DFT results

Task: estimate the DFT-PBE result for RuCoNi2Si8 (space group R3m) (remark: doubtful: it includes the strain energy of another functional's geometry).
Answer: ΔHf -0.3 eV/atom

Task: estimate the r2SCAN+D3(BJ) result for Ga3AlSb4 (space group R3m) (-2% uniaxial strain along [0001]).
Answer: calculated minimum direct energy gap 0.410 eV

Task: estimate the PET-OMAD-S+D3(BJ) (machine-learned potential) result for ideal beta-cristobalite silicon(IV) oxide (biaxial ε∥ = -1%, (110) plane).
Answer: average volume per atom 17 Å³/atom
Experimentally, unstrained SiO2 (Fd-3m) has a volume of 15.04 Å³/atom (diffraction).

Task: estimate the MEAM (force field) result for Co1 Fe1 Ni1 (space group No. 156) (ε_biax = +1.5% in the (0001) plane, all other strains zero).
Answer: elastic strain energy 6.897 meV per atom and mean in-plane stress (negative in compression) 6.250 GPa

Task: estimate the rev-vdW-DF2 result for Br1 Mn2 P1 (space group No. 187).
Answer: ΔHf 0.1 eV/atom

Task: estimate the MS2 result for Co3 Ni3 Ru2 (space group No. 115) (lattice parameters set to Fe₂Co₃Ni₃ values).
Answer: calculated energy band gap 0.0 eV

Task: estimate the DFT-PBE result for titanium monoarsenide (space group No. 194) (uniaxially strained by -0.5% along [1-100]).
Answer: average volume per atom 17 Å³/atom

Task: estimate the MACE-MPA-0 (machine-learned potential) result for lead scandium tantalum oxide (space group No. 123).
Answer: average volume per atom 14 Å³/atom

Q: What does PET-OMat-S (machine-learned potential) give for Al4PAs3 (space group Pmm2)?
A: The arithmetic mean of the Voigt and Reuss shear moduli is 41.09 GPa, the Hill-averaged Young's modulus is 103.3 GPa, the polycrystalline Poisson's ratio ν (Hill average) is 0.257, the empirically predicted hardness HV is 6.205 GPa, the longitudinal wave velocity of the polycrystalline aggregate is 6.164 km/s and the transverse sound velocity vt of the polycrystalline aggregate is 3.526 km/s.

Task: estimate the DFT (LDA) result for K2CaH2Cl2 (space group P4/mmm).
Answer: orientationally averaged effective hole mass (harmonic average) 1.555 m_0

Task: estimate the DFT-PBE result for Al6 Co1 Rh3 Ru2 (space group No. 47) (uniaxially strained by -3% along [001]).
Answer: lattice parameter a 3.028 Å, unit cell dimension b 4.230 Å, lattice parameter c 12.22 Å, crystal density 7.761 g/cm3, average distance from each atom to its closest neighbor 2.521 Å and minimum distance from Rh to its nearest neighbors 2.481 Å

Q: What does DFT-PBEsol give for thorium diantimonide (space group No. 129)?
A: The density of states N(E) averaged over approximately EF ± 0.2 eV is 0.391 states/eV per atom.

Task: estimate the DFT-PBEsol result for ordered K₀.₅Li₀.₅NbO₃ (space group No. 5) (biaxial ε∥ = +2.4%, (001) plane).
Answer: elastic strain energy 9.774 meV per atom and mean in-plane stress (negative in compression) 4.997 GPa

Q: What does DFT-HSE06 give for a freestanding sheet of Bi1 Sb1 Se2 Te1 (remark: doubtful)?
A: The electron affinity is 4.2 eV.

Q: What does DFT-PBE give for lithium tetrathiophosphate (space group No. 121) (P = 2.5 GPa)?
A: The orientationally averaged effective hole mass (harmonic average) is 1.304 m_0.

Task: estimate the PBE+D3(BJ) result for Hf2S3Se (space group P3m1) (+3% biaxial strain in the (0001) plane, other dimensions held).
Answer: average distance from each atom to its closest neighbor 2.587 Å, minimum distance from S to its nearest neighbors 2.557 Å and longest S bond length in the first coordination shell 2.572 Å

Task: estimate the DFT-PBE result for C3 Hf1 Ti2 (space group No. 139).
Answer: lowest ω_opt(Γ) (< 0 if imaginary) 174.8 cm^-1

Task: estimate the DFT-r2SCAN result for CTi2O6 (space group C222) (remark: doubtful).
Answer: effective mass of electrons 1.60 m_0

Task: estimate the Stillinger-Weber (force field) result for ordered Cd₀.₅Zn₀.₅S (space group No. 115) (biaxial ε∥ = +1%, (110) plane).
Answer: elastic strain energy 1.409 meV per atom and mean in-plane stress (negative in compression) 1.006 GPa

Task: estimate the DFT-HSE06 result for a sheet of PtTe2.
Answer: calculated minimum direct energy gap 1.553 eV

Task: estimate the DFT-r2SCAN result for Au1 Cu1 Sn2 (space group No. 146) (biaxial ε∥ = -1%, (0001) plane).
Answer: average volume per atom 21 Å³/atom

Q: What does DFT-PBE give for Co1 Mn1 Te4 Zr12 (space group No. 189) (ε_biax = +3% in the (0001) plane, all other strains zero)?
A: The density of states N(E) averaged over approximately EF ± 0.4 eV is 0.804 states/eV per atom.

Task: estimate the TPSS result for Li3Ag (space group Fm-3m).
Answer: calculated energy band gap 0.0 eV

Q: What does DFT-PBEsol give for a freestanding sheet of ordered Bi₂S₁.₅Te₁.₅ (+3% in-plane uniaxial strain perpendicular to the shortest lattice vector) (remark: doubtful)?
A: The VBM depth below vacuum is 5.4 eV.